First-principles data

formula, symmetry, system, theory, remark, result, measured
hexagonal potassium lithium sulphate, -, -, r2SCAN meta-GGA, -, K root mean square displacement (1D RMSD) at 298 K 0.137 Å; Li root mean square displacement (1D RMSD) at 298 K 0.125 Å; S root mean square displacement (1D RMSD) at 298 K 0.099 Å; O root mean square displacement (1D RMSD) at 298 K 0.164 Å, -
rhombohedral diantimony triselenide, R-3m, CB electrons, r2SCAN + spin-orbit coupling, "The undoped crystal's own electrons and holes change the coefficient by 10 μV/K or more up to 10¹⁸ per cm³ at 300 K, up to 10¹⁹ at 600 K and up to 10¹⁹ at 900 K, and the second set's often at heavier doping and lower temperature too. Those values, of which some even have their sign reversed, hang on the gap, and on giving electrons and holes the same relaxation time. r2SCAN usually makes a gap too narrow. HSE06 gives these bands a gap of 0.19 eV", maximum power factor per unit relaxation time (PF/τ) for Seebeck magnitudes ≥ 100 μV/K at 300 K 1.5 ×10¹⁰ W/(m K² s); maximum power factor per unit relaxation time (PF/τ) for Seebeck magnitudes ≥ 100 μV/K at 600 K 10 ×10¹⁰ W/(m K² s), -
ferric phosphite, P6_3/m, T = 300 K, r2SCAN+U, -, median lifetime of phonons carrying heat along the worst-conducting direction 25 ps, -
Y3O3Se, R-3, -, r2SCAN meta-GGA, -, polaron mass for holes 7.7 m₀, -
FeZnGe, Pmmm, -, r2SCAN + spin-orbit coupling, -, anisotropy constant K 0.20 MJ/m³; magnetocrystalline anisotropy energy 0.059 meV per magnetic atom, -
elemental manganese, Im-3m, -, r2SCAN meta-GGA, -, bulk modulus B 79 GPa, "Mn (I-43m): bulk modulus 131 GPa (powder, X-ray diffraction in a diamond anvil cell to 42 GPa)"
hafnium digermanide (001) on silica(100) (I-42d), -, -, r2SCAN+rVV10, this method failed a lab check: work of separation, work of separation W_sep 0.72 J m-2, -
Pd9Au2Sb, P4/mmm, -, r2SCAN meta-GGA, -, main component Vzz of the EFG tensor at Au 1.90 ×10²¹ V/m²; asymmetry parameter η of the Au EFG tensor 0.00; absolute value of eQV_zz/h at the gold nucleus 25.2 MHz; frequency of the uppermost Au NQR line 12.6 MHz, -
NiPt3Al, Cmcm, -, r2SCAN + spin-orbit coupling, -, anisotropy constant K 0.70 MJ/m³; magnetocrystalline anisotropy energy 0.31 meV per magnetic atom; μ₀H_a 8.6 T; dimensionless magnetic hardness (κ) 4.58; upper limit of the energy product 8 kJ/m³, -
HfTiAgAu, P4mm, 197Au Mössbauer spectrum, r2SCAN meta-GGA, -, ΔEQ(Au) -1.98 mm/s; main component Vzz of the EFG tensor at Au -18.7 ×10²¹ V/m²; asymmetry parameter η of the Au EFG tensor 0.00, -
CaAu5In2, Immm, -, r2SCAN meta-GGA, -, main component Vzz of the EFG tensor at In -11.1 ×10²¹ V/m², -
Mn2CoIn, Imm2, -, r2SCAN + spin-orbit coupling, -, anisotropy constant K 0.097 MJ/m³; magnetocrystalline anisotropy energy 0.012 meV per magnetic atom, -
GdBi2O4F, P4/mmm, -, r2SCAN + spin-orbit coupling, -, anisotropy constant K 0.045 MJ/m³; magnetocrystalline anisotropy energy 0.035 meV per magnetic atom, -
Ti2PdPt2, P4/mbm, -, r2SCAN meta-GGA, -, main component Vzz of the EFG tensor at Pd 1.99 ×10²¹ V/m², -
ErGa2 on AlGaN2(10-10), -, -, r2SCAN meta-GGA, -, energy per unit interface area 0.70 J m-2, -
CuInTe2, I-42d, Sn on In's site, DD-RSH-CAM, -, E(0/+) - E_VBM 0.87 eV; E_CBM - E(0/+) 0.48 eV; E(−/0) - E_VBM 1.19 eV; E_CBM - E(−/0) 0.15 eV, -